Simulation summary

C2GeInTi4 (#187)
functional: PET-MAD-S 1.6 (machine-learned potential)
elastic constant C44: 109.9 GPa
Poisson's ratio (Hill average): 0.207
longitudinal speed of sound in a polycrystal: 6.566 km/s
transverse speed of sound in a polycrystal: 3.992 km/s
elastic Debye temperature: 542.7 K

ordered HgSe0.5S0.5 (#65)
functional: Stillinger-Weber (force field)
volume: 28.7 Å³/atom

B2NP (#115)
functional: hybrid DFT (HSE06)
calculated smallest direct gap: 2.085 eV
hole mass (harmonic mean over directions): 0.320 m_e
shear modulus (Hill average): 226.3 GPa
Young's modulus (Hill average): 520.0 GPa
elastic constant C11: 552.4 GPa
elastic constant C12: 54.64 GPa

AgGaSe2 (#166)
functional: HSE03
calculated band gap: 0.65 eV
experiment: AgGaSe2 (chalcopyrite, I-42d): band gap = 1.83 eV (300 K)

Cd3Pt2 (#164)
functional: hybrid DFT (HSE06)
calculated band gap: 0.00 eV

CMo2N2Ti (#156)
functional: hybrid DFT (HSE06)
remark: doubtful: the cells may be in different spin or electronic states, so their differences needn't come from the stated change
density of states within about 0.2 eV of the Fermi level: 0.169 states/eV per atom

CsKAuP (P21/m), at 2 GPa
functional: DFT (PBEsol)
remark: doubtful
static dielectric constant: 12.5

GaO4V (#82)
functional: vdW-DF-C09
remark: doubtful: it includes the strain energy of another functional's geometry
formation energy: -2.16 eV/atom

TiPt5 (Cmmm)
functional: DFT (PBEsol)
density of states within about 0.2 eV of the Fermi level: 0.812 states/eV per atom
shear modulus (Hill average): 104.8 GPa
Young's modulus (Hill average): 278.3 GPa
Poisson's ratio (Hill average): 0.328
longitudinal speed of sound in a polycrystal: 4.639 km/s
transverse speed of sound in a polycrystal: 2.347 km/s

layered LiMoO2 (#166)
functional: DFT (PBEsol)
density of states within about 0.2 eV of the Fermi level: 0.241 states/eV per atom
mean Fermi velocity: 6.602 10⁵ m/s

Zn2GeSiP4 (I-4)
functional: r²SCAN+D3(BJ)
calculated band gap: 1.38 eV

GeNiSr (#129)
functional: DFT (r2SCAN)
resistivity from phonons at 300 K (in the basal plane): 46.52 μΩ cm
resistivity from phonons at 300 K (along c): 116.0 μΩ cm
electron-phonon coupling constant λ: 0.775
electrons' mean free path at 300 K: 2.959 nm

Ba2CuIn (#225)
functional: SCAN+rVV10
formation energy: -0.19 eV/atom

MgZn2S2Se (Imm2)
functional: DFT (r2SCAN)
remark: without LO-TO splitting
highest zone-center phonon: 370 cm-1

BiInO4 (#65)
functional: DFT (r2SCAN)
volume: 13.4 Å³/atom

Hg5MgSe4Te2 (#157)
functional: AM05
calculated band gap: 0.00 eV

LiPt5 (#12)
functional: hybrid DFT (HSE06)
formation energy: -0.30 eV/atom

Ag2Sc2S3Se (C2)
functional: hybrid DFT (HSE06)
calculated band gap: 2.69 eV

ordered Ge0.5Si0.5C (#160), -0.5% [0001] uniaxial strain
functional: SOGGA11
energy relative to the unstrained cell: 0.440 meV/atom
uniaxial stress, positive in tension: -2.305 GPa

AgRhSe2 (R-3m)
functional: hybrid DFT (HSE06)
calculated smallest direct gap: 1.295 eV

Ag4CdCu (#12)
functional: DFT (LDA)
density of states within about 0.2 eV of the Fermi level: 0.276 states/eV per atom

L12 TaIr3 (Pm-3m)
functional: PET-MAD-S 1.6 (machine-learned potential)
volume: 14.9 Å³/atom
experiment: volume = 14.70 Å³/atom (diffraction)

AgMoPt2 (#123)
functional: HSE12s
calculated band gap: 0.00 eV

Al2HfMn3 (#123), +3.6% shear, axes [100] and [001]
functional: AM05
magnetic moment: 1.22 μB/atom

La6PSbSe4 (#12)
functional: WC
remark: doubtful: it includes the strain energy of another functional's geometry
formation energy: -1.85 eV/atom

BaCaCd2Ag2 (P-3m1), on the lattice of BaCaAu2Ag2
functional: DFT (r2SCAN)
density of states within about 0.2 eV of the Fermi level: 0.585 states/eV per atom
Drude plasma energy (mean over directions): 4.391 eV
Drude plasma energy (in the basal plane): 5.014 eV
resistivity times mean free path, ρλ (mean over directions): 16.31 10⁻¹⁶ Ω m²
resistivity times mean free path, ρλ (in the basal plane): 13.19 10⁻¹⁶ Ω m²

OS3Si2 (#5), under biaxial strain of +3% in the (010) plane
functional: PET-OMAD-S (machine-learned potential)
lowest optical phonon at the zone centre (negative if imaginary): 104.6 cm⁻¹

NiPdTi5V (#25), under biaxial strain of +4.5% in the (100) plane
functional: optB88-vdW
volume: 15.8 Å³/atom

ordered Ge0.25Si0.75 (#115)
functional: DFT (PBEsol)
volume: 20.6 Å³/atom

Cl6Rb2Ti (#164)
functional: r²SCAN-L
formation energy: -2.03 eV/atom
experiment: Cl6Rb2Ti (Fm-3m): formation enthalpy = -1767 kJ/mol, or -2.035 eV/atom

AlAs4Ga2In (#160)
functional: rVV10
volume: 25.7 Å³/atom

ordered InTe0.5Se0.5 (#8)
functional: GLLB-SC
calculated band gap: 1.05 eV